DFT results

PET-OMAD-S (machine-learned potential) run on LaYV2O8 [I-4m2] finished: polycrystalline transverse sound velocity = 3.123 km/s, Debye temperature (elastic) = 430.3 K
PBEsol run on SrCu2O2 (strontium copper oxide) [I41/amd], -0.8% uniaxial strain parallel to [110] finished: ε_s = 14.6
PBEsol run on CoPdGe2Si2 [R-3m] finished: volume per atom = 15.0 Å³/atom
HSE06 run on zinc-blende indium nitride, (001) biaxial strain, ε = -0.8% finished: volume per atom = 15.4 Å³/atom [experiment: unstrained InN (P63mc): volume 15.39 Å³/atom (diffraction)]
QSGW run on Y2SSeH2 [P-3m1] finished: computed lowest direct band-gap energy E_dir = 3.300 eV
r2SCAN run on Sn5GeSi3C3 [P31m] finished: density of states within about 0.4 eV of the Fermi energy = 0.213 states/eV per atom, highest Gamma-point phonon wavenumber of the calculated cell = 552.1 cm⁻¹, mixing energy relative to Ge2SiC and Sn2SiC in the P3m1 structure = 66.25 meV per atom
r²SCAN+D4 run on β-gallium(II) sulfide [P63/mmc], starting from the P63/mmc structure finished: volume per atom = 21.5 Å³/atom [experiment: volume 21.57 Å³/atom (diffraction)]
HSE12s+SOC run on Sc-Hf-Cu compound Sc2HfCu [P4/mmm], +1% uniaxial strain parallel to [001] finished: volume per atom = 20.8 Å³/atom
PBEsol run on Ti-Ru compound Ti2Ru [P-3m1] finished: volume per atom = 14.7 Å³/atom
vdW-DF2 run on KNaSbH [P3m1] finished: reciprocal of the direction-averaged inverse hole effective mass = 0.681 m_0, polycrystalline shear modulus in the Voigt-Reuss-Hill approximation = 5.00 GPa, polycrystalline Young's modulus (Hill) = 13.33 GPa, elastic stiffness coefficient c11 = 31.27 GPa, elastic stiffness coefficient c12 = 12.97 GPa
r2SCAN run on BaCaAs12 (barium calcium arsenide) [Pm] finished: average As-site bond length (first coordination sphere) = 2.509 Å
HSE06 run on half-Heusler LuNiSb [F-43m], at 8 GPa finished: computed bandgap energy = 0.39 eV
PBEsol run on Sr-Cu compound SrCu2 [Fd-3m] finished: density of states within about 0.2 eV of the Fermi energy = 0.655 states/eV per atom
r2SCAN run on MgCd3Te4 (magnesium cadmium telluride) [C2/m] (remark: doubtful: the cells may differ in a second way, such as a distortion that only some of them made, so their differences needn't come from the stated change; without LO-TO splitting) finished: highest-frequency Γ mode without LO–TO splitting = 216 cm⁻¹
G0W0+BSE run on ScTaO4 [I41/a] finished: lowest direct exciton binding energy = 0.679 eV, energy of the first bright exciton = 5.405 eV, n at 589 nm including e–h interaction = 2.291
PBEsol run on In4AlAs4Sb [R3m] (remark: without LO-TO splitting) finished: highest-frequency Γ mode without LO–TO splitting = 341 cm⁻¹